Computed values

Pt₂Co₂Ca₃P₄ (P3̄m1) | PBE | largest atomic spin magnetic moment: 0.180 Bohr magnetons
Ti₃WSi₄ (Pm) | PBEsol | electronic DOS in a window of about ±0.2 eV centered on the Fermi energy: 0.565 states/eV per atom
Mo₂W₂SSe₇ (Cm) | CHGNet 0.3.0+D3(BJ) (machine-learned potential) | V/N: 19.5 A^3/atom
AlCo (P2₁3) | PW91 | electronic DOS in a window of about ±0.2 eV centered on the Fermi energy: 0.740 states/eV per atom
SbNbO₄ (Cmmm) | SevenNet-0 (machine-learned potential) | V/N: 13.9 A^3/atom [lab value: SbNbO4 (Pna21): volume = 13.47 Å³/atom (diffraction)]
W₁₀GeSi₅ (Fmm2), +3.6% strain applied along the [010] axis | PET-MAD-S 1.6 (machine-learned potential) | energy relative to the unstrained structure: 16.97 meV atom⁻¹ | uniaxial stress (+ tensile, − compressive): 10.31 GPa
Sn₃Si (P3m1), -1.5% strain applied along the [0001] axis | PBEsol | lattice parameter a: 4.421 angstrom | cell length c: 7.194 angstrom | theoretical density: 5.238 g/cm3 | mean nearest-neighbour distance: 2.650 angstrom | minimum distance from Si to its nearest neighbors: 2.589 angstrom | maximum first-shell Si–neighbour separation r_max: 2.663 angstrom
Sb (Pm-3m) | LDA (remark: doubtful) | electronic DOS in a window of about ±0.2 eV centered on the Fermi energy: 0.513 states/eV per atom
Al₃GaP₂As₂ (P3m1) | HSE06 | calculated VBM–CBM gap: 2.07 eV
AlGaN₂ (P3m1), +2.25% (0001) biaxial strain | PBE | low-frequency dielectric constant: 10.2
Mo₂WS₄Se₂ (Cm) | PBE+D3(BJ) | hole effective mass mh* harmonically averaged over directions: 0.736 m₀
Ru₂CoO₄ (Fd3̄m) | PBEsol (remark: doubtful) | calculated VBM–CBM gap: 0.00 eV
cubic BaSnO3 (Pm-3m) | rigid-ion Morse (force field) | V/N: 14.0 A^3/atom [lab value: volume = 13.87 Å³/atom (diffraction)]
Sn4S3Se (Cmmm), +2.25% biaxial strain in the (001) plane | PBEsol | maximum first-shell S–neighbour separation r_max: 2.963 angstrom | out-of-plane strain normal to (001): -1.688 %
LiBaAs (P-6m2), +2.4% biaxial strain in the (0001) plane | RPBE | energy relative to the unstrained structure: 9.065 meV atom⁻¹ | average in-plane stress (σxx + σyy)/2 (tensile > 0): 1.911 GPa
Sn₈CuAu (C222), -1.2% (100) biaxial strain | PBE | lattice parameter a: 6.716 angstrom | b: 11.58 angstrom | cell length c: 6.454 angstrom | theoretical density: 8.005 g/cm3 | mean nearest-neighbour distance: 2.812 angstrom | minimum distance from Cu to its nearest neighbors: 2.784 angstrom
InGaN₂ (R3̄m) | TPSS | CBM effective mass: 0.09 m₀
RuSi₂ (Fm3̄m) | PET-OMat-S (machine-learned potential) (remark: without LO-TO splitting) | highest Γ-point phonon frequency: 290 1/cm
PbLi₂GeS₄ (I4̄) | PBEsol | hole effective mass mh* harmonically averaged over directions: 0.920 m₀
Ga₅PAs₄ (R3m) | SevenNet-0+D3(BJ) (machine-learned potential) | polycrystalline shear modulus in the Voigt-Reuss-Hill approximation: 26.95 GPa | Young's modulus E in the Hill approximation: 71.32 GPa | Poisson's ratio (Voigt–Reuss–Hill average): 0.323 | empirically predicted hardness HV: 4.070 GPa | longitudinal sound velocity vl (polycrystalline): 4.515 km/s | transverse sound velocity vt of the polycrystalline aggregate: 2.308 km/s
MnZnS2 (Cm) | HSE06 | calculated VBM–CBM gap: 3.21 eV
NiNbSi₂ (I4̄m2) | PBEsol | formation energy from the elements: -0.48 eV/atom
CdZnTi2O6 (R3), -1% biaxial strain in the (0001) plane | MACE-MPA-0 (machine-learned potential) | V/N: 11.3 A^3/atom
ZrHfN (Cmmm), -2% strain applied along the [010] axis | r²SCAN | lowest zone-centre optic mode frequency (negative when imaginary): 35.83 1/cm
InAg (P6̄m2), +1% strain applied along the [112̄0] axis | SevenNet-0 (machine-learned potential) | V/N: 21.6 A^3/atom
Zr₂CaSrO₆ (Imm2) | r²SCAN | lattice parameter a: 5.801 angstrom | b: 8.101 angstrom | cell length c: 5.768 angstrom | theoretical density: 4.976 g/cm3 | mean nearest-neighbour distance: 2.156 angstrom
tetragonal InTe (I4/mcm) | SCAN (remark: doubtful: it includes the strain energy of another functional's geometry) | formation energy from the elements: -0.32 eV/atom [lab value: formation enthalpy = -71.2 kJ/mol (298.15 K, direct synthesis in a calorimetric bomb)]
ZnCdSSe (Pmm2), +1.6% (001) biaxial strain | LDA | calculated min. direct gap: 0.619 eV [lab value: Cd0.5Zn0.5S0.5Se0.5 (wurtzite, P63mc): band gap = 2.45 eV (film, 300 K, optical transmission)]
Nb (I4/mmm) | LDA | electronic DOS in a window of about ±0.4 eV centered on the Fermi energy: 1.053 states/eV per atom
BN, two-dimensional (2D) nanosheet | LDA (remark: without LO-TO splitting) | highest Γ-point phonon frequency: 1389 1/cm
wurtzite GaN (P6₃mc), +2% (0001) biaxial strain | GFN1-xTB (tight binding) | energy relative to the unstrained structure: 6.725 meV atom⁻¹ | average in-plane stress (σxx + σyy)/2 (tensile > 0): 3.998 GPa
rutile SnO₂ (P4₂/mnm), (001) plane strained biaxially by +3.6%, remaining dimensions unchanged | PET-OMat-S+D3(BJ) (machine-learned potential) | lowest zone-centre optic mode frequency (negative when imaginary): 136.9 1/cm